DFT results

## InGaYP3 (P63mc)
PET-MAD-S 1.6 (machine-learned potential) results
volume per atom: 26 Å³/atom

## BeAgAuGeS4 (I-4)
r2SCAN meta-GGA results
volume per atom: 20 Å³/atom

## wurtzite InSb (P63mc), -0.75% uniaxial strain along [0001]
DFT-LDA results
volume per atom: 34 Å³/atom
experimental value: unstrained InSb (F-43m): volume 33.98 Å³/atom (diffraction)

## TaZrCN (Pmm2)
r²SCAN+D3(BJ)-ATM+SOC results
volume per atom: 11 Å³/atom

## Rb3TeH (Pm-3m)
HSE06 hybrid DFT results
volume per atom: 36 Å³/atom

## NaAgS (P4/nmm)
mBEEF results
remark: doubtful: the cell isn't fully relaxed
volume per atom: 20 Å³/atom

## MgLa2ZrO6 (R-3)
B3LYP results
volume per atom: 14 Å³/atom

## CsKPdCl4 (Pmmm), -3% biaxial strain in the (001) plane
DFT (PBEsol) results
volume per atom: 31 Å³/atom

## rock-salt AgBr (Fm-3m)
DFT-LDA results
volume per atom: 22 Å³/atom
experimental value: volume 24.04 Å³/atom (diffraction)

## MgRuPdIn (F-43m), -2.4% biaxial strain in the (111) plane
DFT-LDA results
volume per atom: 15 Å³/atom

## Ge3Si (Pmma)
DFT (PBEsol) results
volume per atom: 22 Å³/atom

## PbSbO2I (I4mm)
DFT (PBEsol) results
volume per atom: 21 Å³/atom

## D019 Fe3Ga (P63/mmc), +1.6% biaxial strain in the (10-10) plane
HSE06 hybrid DFT results
remark: doubtful
volume per atom: 13 Å³/atom
experimental value: unstrained Fe3Ga (Pm-3m): volume 12.45 Å³/atom (diffraction)

## TiP (P-6m2)
HSE06 hybrid DFT results
volume per atom: 16 Å³/atom

## P2Sb2S3 (R-3m)
rVV10 results
volume per atom: 22 Å³/atom

## TiO (P-6m2)
DFT (PBEsol) results
volume per atom: 9 Å³/atom
experimental value: TiO (Fm-3m): volume 9.11 Å³/atom (diffraction)

## Mg3BN3 (P63/mmc), -1% biaxial strain in the (0001) plane
HSE06 hybrid DFT results
volume per atom: 12 Å³/atom
experimental value: unstrained Mg3BN3 (P63/mmc): volume 12.46 Å³/atom (diffraction)

## WMo2Se2Te4 (P3m1), +1% biaxial strain in the (0001) plane
r²SCAN+rVV10 results
volume per atom: 25 Å³/atom

## CuAuSn (I4/mmm), +4.5% uniaxial strain along [110]
optB88-vdW results
volume per atom: 19 Å³/atom

## Al7Sb (P-6m2)
HSE06 hybrid DFT results
volume per atom: 18 Å³/atom

## CsAgS (P63/mmc)
DFT-LDA results
volume per atom: 27 Å³/atom

## GeAsSe (Pnna)
PET-MAD-S 1.6+D3(BJ) (machine-learned potential) results
volume per atom: 26 Å³/atom
experimental value: volume 24.94 Å³/atom (diffraction)

## Nd2AuZnSi2 (P-6m2), at 2 GPa
PET-OMat-S (machine-learned potential) results
volume per atom: 21 Å³/atom

## CsNbO3 (R3m)
DFT (PBEsol) results
volume per atom: 15 Å³/atom
experimental value: CsNbO3 (P21/c): volume 18.67 Å³/atom (diffraction)